Simulation summary

PET-OMat-S (machine-learned potential) gives cubic LaZn (Pm$\bar{3}$m, no. 221) ((110) in-plane biaxial strain of -1%) (remark: without LO-TO splitting) an ω$_{max}$(Γ) of 120 cm^-1. r²SCAN predicts that tetragonal LaC2 (I4/mmm) (remark: without LO-TO splitting) has an ω$_{max}$(Γ) of 1690 cm^-1. GGA-PBEsol predicts that cubic AgCuAl$_2$ (Fm$\bar{3}$m, no. 225) (remark: without LO-TO splitting) has an ω$_{max}$(Γ) of 238 cm^-1. GGA-PBEsol gives cubic TaW$_2$Mo (F$\bar{4}$3m, no. 216) (remark: without LO-TO splitting) an ω$_{max}$(Γ) of 231 cm^-1. In the lab, unstrained ZrO2 (tetragonal, P42/nmc) shows a highest zone-centre phonon of 648 cm⁻¹ (powder, Raman spectroscopy). GGA-PBEsol gives tetragonal ZrO$_2$ (+2% uniaxial deformation along [110]) (remark: without LO-TO splitting) an ω$_{max}$(Γ) of 636 cm^-1. Experiment gives CsBrF6 (R-3) a highest zone-centre phonon of 562 cm⁻¹ (powder, Raman). GGA-PBEsol predicts that rhombohedral CsBrF$_6$ (R$\bar{3}$, no. 148) (remark: without LO-TO splitting) has an ω$_{max}$(Γ) of 552 cm^-1. GGA-PBEsol predicts that cubic Cs$_2$TeI$_6$ (Fm$\bar{3}$m, no. 225) ((001) in-plane biaxial strain of +2.4%) (remark: without LO-TO splitting) has an ω$_{max}$(Γ) of 162 cm^-1. GGA-PBEsol predicts that trigonal CaMg$_2$As$_2$ (P$\bar{3}$m1, no. 164) (1 GPa) (remark: without LO-TO splitting) has an ω$_{max}$(Γ) of 284 cm^-1. CHGNet 0.3.0 (machine-learned potential) predicts that AlB2-type ScB$_2$ ((10$\bar{1}$0) biaxial strain, ε$_∥$ = +1.6%, ε$_⊥$ = 0) (remark: without LO-TO splitting) has an ω$_{max}$(Γ) of 658 cm^-1. r²SCAN predicts that tetragonal HfTi$_2$C$_3$ (I4/mmm, no. 139) (remark: without LO-TO splitting) has an ω$_{max}$(Γ) of 686 cm^-1. Measurements on Sn (I41/amd) find a highest zone-centre phonon of 126.6 cm⁻¹ (β-Sn, Γ5 mode, zero-pressure value of fit to pressure data, Raman spectroscopy). PET-MAD-S 1.6 (machine-learned potential) gives beta-Sn (I41/amd) (remark: without LO-TO splitting) an ω$_{max}$(Γ) of 116 cm^-1. PET-OMAD-S (machine-learned potential) gives cubic NbFeSb (F$\bar{4}$3m, no. 216) (6 GPa) (remark: without LO-TO splitting) an ω$_{max}$(Γ) of 275 cm^-1.